formula & symmetry & system & method & remark & result & experiment \\
\hline
rhombohedral Ga$_{6}$AlP$_{3}$As$_{4}$ & R3m & - & PET-OMat-S (machine-learned potential) & - & lowest ω$_{opt}$(Γ) (< 0 if imaginary) 36.28 cm^-1 & - \\
Al4TeSeS2 & P3m1 & at 6 GPa & PET-OMAD-S+D3(BJ) (machine-learned potential) & - & lowest ω$_{opt}$(Γ) (< 0 if imaginary) 31.97 cm^-1 & - \\
AlH3 & R-3c & -1% uniaxial strain along [0001] & DFT-r2SCAN & - & lowest ω$_{opt}$(Γ) (< 0 if imaginary) 326.4 cm^-1 & - \\
rhombohedral ordered Mg$_{0.5}$Cd$_{0.5}$S & R-3m & ε$_{biax}$ = +1.5% in the (0001) plane, all other strains zero & DFT-PBE & - & lowest ω$_{opt}$(Γ) (< 0 if imaginary) 97.07 cm^-1; mean clamped-ion dielectric constant 6.943; directionally averaged long-wavelength refractive index 2.635 & - \\
tetragonal Na$_{2}$La$_{2}$Sn$_{3}$O$_{10}$ & I4/mmm & - & SevenNet-l3i5+D3(BJ) (machine-learned potential) & - & lowest ω$_{opt}$(Γ) (< 0 if imaginary) -97.07 cm^-1 & - \\
rhombohedral BiSb$_{3}$Si$_{4}$O$_{14}$ & R-3m & - & MACE-MPA-0+D3(BJ) (machine-learned potential) & - & lowest ω$_{opt}$(Γ) (< 0 if imaginary) -194.7 cm^-1 & - \\
trigonal NbSiC$_{2}$ & P3m1 & - & PET-OMat-S (machine-learned potential) & - & lowest ω$_{opt}$(Γ) (< 0 if imaginary) 141.5 cm^-1 & - \\
BiSbSTe$_{2}$ & - & two-dimensional crystal & SevenNet-l3i5+D3(BJ) (machine-learned potential) & - & lowest ω$_{opt}$(Γ) (< 0 if imaginary) 38.00 cm^-1 & - \\
tetragonal ordered Ge$_{0.75}$Si$_{0.25}$ & P-4m2 & ε$_{biax}$ = -3% in the (100) plane, all other strains zero & rVV10 & - & lowest ω$_{opt}$(Γ) (< 0 if imaginary) 75.72 cm^-1 & - \\
zinc-blende ZnS & - & [110] axis strained uniaxially by -2.4% & DFT-PBE & - & lowest ω$_{opt}$(Γ) (< 0 if imaginary) 262.8 cm^-1; mean clamped-ion dielectric constant 6.004; directionally averaged long-wavelength refractive index 2.450 & unstrained ZnS (F-43m): refractive index = 2.26 (infrared ATR material); unstrained ZnS (zincblende, F-43m): electronic permittivity = 5.07 \\
cubic CuBr & Pa-3 & at 4 GPa & PET-OMAD-S (machine-learned potential) & - & lowest ω$_{opt}$(Γ) (< 0 if imaginary) 39.17 cm^-1 & - \\
monoclinic Sb$_{4}$Ga$_{3}$BN$_{8}$ & Pm & - & PET-OMat-S (machine-learned potential) & - & lowest ω$_{opt}$(Γ) (< 0 if imaginary) -450.3 cm^-1 & - \\
InGaSSe & P-6m2 & - & DFT (LDA) & - & lowest ω$_{opt}$(Γ) (< 0 if imaginary) 16.31 cm^-1 & - \\
tetragonal TaNb$_{2}$PO$_{10}$ & P-4 & - & PET-OMat-S+D3(BJ) (machine-learned potential) & - & lowest ω$_{opt}$(Γ) (< 0 if imaginary) 56.80 cm^-1 & - \\
carobbiite (KF) & - & ε$_{biax}$ = +3.6% in the (111) plane, all other strains zero & DFT-PBE & - & lowest ω$_{opt}$(Γ) (< 0 if imaginary) 134.7 cm^-1; mean clamped-ion dielectric constant 1.912; directionally averaged long-wavelength refractive index 1.383; Δn (n$_{e}$ − n$_{o}$) -0.004 & unstrained KF (Fm-3m): electronic permittivity = 1.85, refractive index = 1.352 (single crystal, at 589 nm, 298 K) \\
dhcp Al & - & [1-100], [11-20] shear strain component = +2.25% & DFT-PBE & - & lowest ω$_{opt}$(Γ) (< 0 if imaginary) 79.46 cm^-1 & - \\
YHF & F-43m & at 8 GPa & DFT-r2SCAN & - & lowest ω$_{opt}$(Γ) (< 0 if imaginary) 345.6 cm^-1 & - \\
Ga7P6As & R3m & - & PET-MAD-S 1.6 (machine-learned potential) & - & lowest ω$_{opt}$(Γ) (< 0 if imaginary) 41.54 cm^-1 & - \\
PdF2-type MgF$_{2}$ & - & at 20 GPa & DFT-PBEsol & - & lowest ω$_{opt}$(Γ) (< 0 if imaginary) 90.51 cm^-1; mean clamped-ion dielectric constant 2.117; directionally averaged long-wavelength refractive index 1.455; Δn (n$_{e}$ − n$_{o}$) 0.000 & MgF2 (P42/mnm) at ambient pressure: refractive index = 1.39 (at 500 nm, wavelength approximate), size of the birefringence = 0.012 (single crystal, at 589.3 nm); MgF2 (rutile, P42/mnm) at ambient pressure: electronic permittivity = 1.91 \\
MoReS4 & - & sheet & DFT-r2SCAN & - & lowest ω$_{opt}$(Γ) (< 0 if imaginary) 119.7 cm^-1 & - \\
rhombohedral ZnIn$_{5}$ & R32 & - & MACE-MPA-0 (machine-learned potential) & - & lowest ω$_{opt}$(Γ) (< 0 if imaginary) 14.97 cm^-1 & - \\
thortveitite-type Cd$_{2}$As$_{2}$O$_{7}$ & - & - & DFT-PBEsol & doubtful & lowest ω$_{opt}$(Γ) (< 0 if imaginary) -85.56 cm^-1 & - \\
rhombohedral SnW$_{3}$O$_{8}$ & R-3 & - & PET-OMat-S (machine-learned potential) & - & lowest ω$_{opt}$(Γ) (< 0 if imaginary) -528.3 cm^-1 & - \\
Ruddlesden-Popper Sr$_{2}$TiO$_{4}$ & I4/mmm & under biaxial strain of -1% in the (110) plane & DFT-PBE & - & lowest ω$_{opt}$(Γ) (< 0 if imaginary) 98.28 cm^-1; mean clamped-ion dielectric constant 4.998; directionally averaged long-wavelength refractive index 2.236 & unstrained Sr2TiO4 (I4/mmm): electronic permittivity = 4.5 (powder, infrared reflectivity fit) \\